First-principles data

At the DFT-LDA level, orthorhombic F2S2SiSn [Pmn21] shows an electron effective mass of 0.97 m_e.

According to DFT-LDA, a two-dimensional crystal of I6PbSn (+2.4% biaxial strain in its plane) has an electron affinity of 5.51 eV.

At the DFT (PBEsol) level, sphalerite (SZn) (+2.25% shear strain between [001] and [110]) shows a mean nearest-neighbor separation of 2.314 Å, a minimum first-shell distance around S of 2.314 Å and a maximum distance from S to its first-shell neighbors of 2.327 Å.

At the DFT (PBEsol) level, monoclinic Br3Cs2Ge2I3 [Cm] (-2.4% biaxial strain in the (001) plane) (remark: doubtful: the gap is so narrow that the bands may be inverted) shows a m_h* (harmonic average over directions) of 0.081 m_e.

At the MACE-MPA-0 (machine-learned potential) level, tetragonal Mn2Ni3Pt3 [P4mm] (+2% uniaxial strain along [100]) shows a volume per atom of 13.6 Å^3/atom.

At the GW (G0W0@PBE) level, orthorhombic CO4Si [Cmmm] (at 3 GPa) shows a calculated energy band gap of 3.92 eV.

According to r2SCAN meta-GGA, Y2AlSi2 [Immm] (+1.5% biaxial strain in the (001) plane) has a maximum distance from Si to its first-shell neighbors of 2.667 Å and an ε_⊥ (normal to the (001) plane) of -0.832 %.

According to DFT (PBE), monoclinic ordered Cd0.25Zn0.75Se [Pm] has a calculated smallest direct gap of 1.059 eV. When Cd0.25Zn0.75Se (alloy, F-43m) is measured, the band gap is 2.46 eV (film, 15 K, photoluminescence).

At the DFT (PBEsol) level, hexagonal CInV2 [P63/mmc] (+3% uniaxial strain along [1-100], other dimensions held) shows a mean nearest-neighbor separation of 2.245 Å, a minimum first-shell distance around V of 2.025 Å and a maximum distance from V to its first-shell neighbors of 2.052 Å.

At the DFT (PBE) level, cubic ordered Ba0.75Sr0.25O [Pm-3m] shows an arithmetic mean of the Voigt and Reuss shear moduli of 38.61 GPa, a Young's modulus (Voigt–Reuss–Hill average) of 98.29 GPa, a single-crystal elastic constant C11 of 123.3 GPa, a single-crystal elastic constant C12 of 46.46 GPa and a single-crystal elastic constant C44 of 38.74 GPa.

At the DFT (PBE) level, elpasolite Cl6Cs2LiLu (remark: without LO-TO splitting) shows a highest Γ-point phonon frequency of 269 cm⁻¹.

At the PBE+D3(BJ) level, tetragonal P2Zn3 (-0.8% biaxial strain in the (001) plane) shows a calculated smallest direct gap of 0.307 eV. Measurements on unstrained P2Zn3 (P42/nmc) find a band gap of 1.5 eV (300 K, direct).